Simulation summary

| formula | space group | system | functional | remark | result | measured |
|---|---|---|---|---|---|---|
| orthorhombic Y₂NbCo₂ | No. 71 | - | r²SCAN | - | highest magnetic moment on any atom 0.91 μ_B; saturation magnetization 0.00 T; modulus of the electron spin polarization P(EF) 0.00 %; FM stabilisation energy against the most favourable competing order -10 meV per magnetic atom | - |
| orthorhombic Y₄AsTe₃ | No. 65 | compare: mixture | LDA | - | volume in the local-density approximation 26.43 Å3/atom; formation energy in the local density approximation -1.519 eV atom⁻¹ | - |
| MnSb2Se4 | C2/m | - | HSE06 | - | calculated band gap 1.30 eV | band gap = 0.31 eV (powder, infrared diffuse reflectance) |
| Li2ScIn2 | R-3m | - | r²SCAN | - | B0 43 GPa | - |
| monoclinic Ag₂Al₂TeS₃ | No. 5 | - | the study of doping limits (r2SCAN+rVV10, against HSE06's band edges) | - | EC − EF at the n-type doping limit 1.03 eV; p-type doping limit relative to the valence band maximum 0.16 eV | - |
| hexagonal Cr₃AlC₂ | No. 194 | - | r²SCAN | - | heat of formation -0.06 eV atom⁻¹ | - |
| cubic CsVN₂ | No. 227 | - | r²SCAN | - | theoretical density 4.89 g cm⁻³; E_compound − E_competing phases -198 meV atom⁻¹; cohesive energy of the solid 4.70 eV atom⁻¹ | - |
| rhombohedral Nb₃MnFe₈ | No. 160 | - | r²SCAN | - | net magnetic moment μ 1.68 μB per atom | - |
| monoclinic FeAsO4 | P21/c | - | r2SCAN+rVV10 | - | net magnetic moment μ 0.00 μB per atom | - |
| tetragonal SmCo₄Sn₆(001) surface | No. 121 | - | RPBE | - | ΔE_H (RPBE) -0.52 eV; OH adsorption energy (RPBE) -0.54 eV; DFT-RPBE adsorption energy of atomic hydrogen minus that of OH 0.02 eV | - |
| trigonal Mg₂Al₇(21̄1̄1) surface | No. 162 | - | r²SCAN | - | work function Φ 3.92 eV | - |
| orthorhombic BaAl₂Te₂Se₂(001) surface | No. 66 | - | r2SCAN+rVV10 | - | surface energy per unit area 0.45 J/m^2 | - |
| Ga3O3N | Imm2 | - | the study of doping limits (r2SCAN, against HSE06's band edges) | - | p-type doping limit relative to the valence band maximum 2.66 eV; EC − EF at the n-type doping limit -0.16 eV | - |
| rhombohedral Ta₂NbC₂(011̄5) surface | No. 166 | - | PET-MAD, on structures that it relaxed and DFT didn't | on (01−15), with the saddle 0.59 eV below the gas | H₂O dissociation barrier starting from the gas-phase molecule, with energies and relaxed structures from a machine-learned interatomic potential 0.00 eV | - |
| Ag2GaAlSe4 | I-4 | - | G0W0 from r2SCAN (with r2SCAN's spin-orbit coupling added) | - | calculated minimum direct band gap (G0W0+SOC) 2.00 eV; calculated difference between the direct and fundamental band gaps (G0W0+SOC) 0.00 eV | - |
| tetragonal LaFe₂Ge₂(105) surface | No. 139 | - | r²SCAN | - | work function Φ 3.51 eV | - |
| monoclinic Zr₅N₂(301) surface | No. 15 | - | r2SCAN+rVV10 | - | work function Φ 3.12 eV | - |
| MgTi4N5 | C2/m | - | r2SCAN+rVV10 | - | heat of formation -1.88 eV atom⁻¹ | - |
| ilmenite magnesium metatitanate(0001) surface | - | - | PBEsol | - | surface energy per unit area 1.11 J/m^2 | - |
| tetragonal Ca₄ZnIn₃(110) surface | No. 123 | - | r²SCAN | - | H₂ adsorption energy ΔE_ads in the molecular state from r2SCAN -0.06 eV | - |
| zinc silicate-III(210) surface | - | - | band alignment in G0W0 (on r2SCAN's bands) | - | IP (G0W0) 9.55 eV; EA (G0W0, most stable surface) 3.71 eV | - |
| barium fluorapatite (Ba₅(PO₄)₃F) | - | - | r2SCAN+rVV10 | - | V/N 16.3 Å3/atom | - |
| tetragonal SrScPt | No. 129 | - | r²SCAN | - | V/N 27.1 Å3/atom | - |
| tetragonal La₅Ga₂Bi(001) surface | No. 140 | - | r2SCAN+rVV10 | - | work function Φ 3.36 eV | - |
| monoclinic BaGe₇N₁₀ | No. 7 | - | r²SCAN | - | B0 126 GPa | - |
| tetragonal Ag₂MgGeTe₄ | No. 82 | - | HSE06 | - | calculated direct band gap 1.11 eV | - |
| orthorhombic NiFeO(PO₄) | No. 62 | - | r2SCAN+U+rVV10 | - | theoretical density 4.37 g cm⁻³; E_compound − E_competing phases -16 meV atom⁻¹ | - |
| tetragonal Hf₂ReB₂(201) surface | No. 127 | - | r²SCAN | - | surface energy per unit area 3.11 J/m^2 | - |
| Ti6AlSb | Pm-3 | (100) surface | r²SCAN | - | surface energy per unit area 1.70 J/m^2 | - |
| orthorhombic Tm₂Ni₂Pb(010) surface | No. 65 | - | the study of adsorption in the RPA (on RPBE's orbitals and structures) | - | RPA site-preference energy of CO (top minus best other site) 0.33 eV | - |
| MnCo7Pd24 | Pm-3m | - | r²SCAN | - | highest magnetic moment on any atom 4.14 μ_B; saturation magnetization 0.69 T; modulus of the electron spin polarization P(EF) 70 %; FM stabilisation energy against the most favourable competing order 27 meV per magnetic atom | - |
| rhombohedral PbZnIn₂O₆(011̄5) surface | No. 146 | - | r²SCAN | may be polar | surface energy per unit area 1.20 J/m^2 | - |